- Ni₇UO₂(BO₄)₂(BO₃)₂ [Pnnm]: r2SCAN+U magnitude of the Ni spin magnetic moment with spin-orbit coupling 1.68 μB
- Y₆Cu₅Al [Cmmm]: DFT-r2SCAN perceptual lightness L* 72, a* coordinate in CIELAB color space 0.00, yellowness (b*) 5, C*ab 5
- ordered Cs₀.₅Na₀.₅C [Pbcm]: DFT-r2SCAN mean atomic volume 23.4 Å³ per atom
- FePO₄ [Pbca]: r2SCAN+U largest magnetic moment from the spin density integrated over an atomic sphere 3.85 μB, energy change from the most favourable altermagnetic order to the most favourable competing order -1.1 meV per magnetic atom; vs expt.: FePO4 (Pnma): ordered moment = 4.15 μB (for Fe, at 2 K, by neutron diffraction, on a powder)
- Fr₂MoF₆ [I4/mmm]: r2SCAN+U E(VB) − E(VB−1) in the spin channel of the valence-band maximum 0.00 eV, energy distance to the opposite-spin VBM 2.81 eV
- Sc2NiAg [P4/mmm]: DFT-r2SCAN scandium electric field gradient (Vzz) 0.25 ×10²¹ V/m², electric field gradient asymmetry η at the scandium nucleus 0.50, modulus of the scandium nuclear quadrupole coupling e²Qq/h 1.33 MHz, highest pure quadrupole resonance frequency of scandium 0.278 MHz, silver electric field gradient (Vzz) 0.13 ×10²¹ V/m², electric field gradient asymmetry η at the silver nucleus 0.00
- Ba₈SrIn₄N [I4/m]: DFT-r2SCAN (remark: metallic, and in good metals electrons carry most of the heat) B/G 1.85, compressional wave velocity 2.61 km/s, shear wave velocity 1.46 km/s, average sound velocity 1.63 km/s, Debye temp. 140 K, minimal lattice thermal conductivity (k_min) 0.26 W m⁻¹ K⁻¹
- ZrAu₃Zn [C2/m]: DFT-r2SCAN ΔHf -0.46 eV/atom
- Ag₃CoF₆ [P2₁/c]: r2SCAN+U elastic tensor component C46 -2.7 GPa
- Co₂HfTe₃ [P2₁/m]: r2SCAN+rVV10 mean atomic volume 24.4 Å³ per atom
- RuOBrCl [Imm2]: r2SCAN+rVV10 ΔHf -0.84 eV/atom
- Li₃Cu₄NiO₈ [C2/m]: r2SCAN+U nickel electric field gradient (Vzz) -4.20 ×10²¹ V/m², electric field gradient asymmetry η at the nickel nucleus 0.19, modulus of the nickel nuclear quadrupole coupling e²Qq/h 16.5 MHz, highest pure quadrupole resonance frequency of nickel 8.28 MHz
- PdAlO₂ [R3̄m]: DFT-r2SCAN ΔHf -2.23 eV/atom
- Mg₄Ag₃Zn₂ [C2/m]: DFT-r2SCAN modulus of elasticity in shear 25.4 GPa, Young's modulus E 67.6 GPa, Poisson's ratio 0.33, volumetric mass density 5.78 g/cm^3, B 66.9 GPa, universal elastic anisotropy index 9.3
- Ba₂Mg₃Pd₂ [C2/m]: DFT-r2SCAN product of resistivity and electron mean free path along the least favourable axis 27.2 ×10⁻¹⁶ Ω m²
- Mg₅Pd₆Zn [Immm]: DFT-r2SCAN interband part of Im ε(ω) at a photon energy of 0.5 eV 45, interband part of Im ε(ω) at a photon energy of 0.75 eV 15, interband part of Im ε(ω) at a photon energy of 1 eV 8.5, interband part of Im ε(ω) at a photon energy of 1.25 eV 6.2, interband part of Im ε(ω) at a photon energy of 1.5 eV 5.6, interband part of Im ε(ω) at a photon energy of 2 eV 7.3
- C5H9NO2PbS [P21]: r2SCAN+rVV10 elastic tensor component C11 38.4 GPa, elastic tensor component C12 8.5 GPa, elastic tensor component C13 15.1 GPa, elastic tensor component C22 44.6 GPa, elastic tensor component C23 14.3 GPa, elastic tensor component C33 29.5 GPa
- Ca(AsF₆)₂ [P4̄m2]: DFT-HSE06 computed smallest direct gap 8.04 eV, computed band-gap energy (incl. SOC) 8.00 eV
- Ca₅FeO₆ [C2/m]: r2SCAN+U Néel point 0.46 K, mean-field transition temperature TMF 0.90 K, paramagnetic Curie temperature θp -1.6 K
- CaGeIrO₆ [P3̄1c]: DFT-r2SCAN elastic tensor component C11 268 GPa, elastic tensor component C12 126 GPa, elastic tensor component C13 68.4 GPa, elastic tensor component C33 124 GPa, elastic tensor component C44 50.6 GPa, elastic tensor component C15 15.3 GPa
- C16H10I2O2 [C2/c]: r2SCAN+rVV10 density of states effective mass for electrons 2.4 mₑ, effective DOS Nc (T = 300 K) 9.3e+19 cm^-3, energy distance from the lowest conduction band to the next 0.03 eV, hole effective mass mh* 12 mₑ, hole density-of-states effective mass 11 mₑ, NV (300 K) 8.9e+20 cm^-3
- NbVB₄ [P6/mmm]: DFT-r2SCAN modulus of elasticity in shear 234 GPa, Young's modulus E 555 GPa, Poisson's ratio 0.19, volumetric mass density 6.09 g/cm^3, B 292 GPa, universal elastic anisotropy index 0.16
- Ca4SbTe2I [I4/mmm]: r2SCAN+rVV10 computed Eg 1.39 eV
- Sr₂GdBiO₆ [P2₁/c]: DFT-r2SCAN mean atomic volume 15.1 Å³ per atom
- Y₃Rh₉Sn₃Si₂ [P6̄2m]: DFT-r2SCAN Y 4d projected DOS at the Fermi level (states/eV per Y atom) 0.14, Rh 4d projected DOS at the Fermi level (states/eV per Rh atom) 0.17, Sn 5s projected DOS at the Fermi level (states/eV per Sn atom) 0.042, Sn 5p projected DOS at the Fermi level (states/eV per Sn atom) 0.12, Si 3p projected DOS at the Fermi level (states/eV per Si atom) 0.092
- Ba₂MnS₃F₂ [Pnma]: DFT-r2SCAN magnetic moment per atom 0.38 μB/atom
- Li₃NpS₃ [R3̄]: DFT-r2SCAN ΔHf -1.72 eV/atom
- Sr4Bi6Se13 [P21/m]: r2SCAN+rVV10 computed Eg 0.68 eV
- TaNbPt₂Ga₂ [Pm]: DFT-r2SCAN ΔHf -0.71 eV/atom
- C₈H₂₀Br₂CoN₄O₄ [P2₁/c]: r2SCAN+rVV10 mean atomic volume 10.1 Å³ per atom
- BaSbSe₂F [P1̄]: r2SCAN+rVV10 modulus of elasticity in shear 14.8 GPa, Young's modulus E 37.5 GPa, Poisson's ratio 0.27, volumetric mass density 5.35 g/cm^3, B 25.6 GPa, universal elastic anisotropy index 1.0
- GdDyH₂Br₄ [P6̄m2]: r2SCAN+rVV10 (remark: 4f levels left out) ΔE_hull 1 meV per atom, volumetric mass density 5.99 g/cm^3, net magnetic moment excluding Dy 4f moments 0.00 μB per formula unit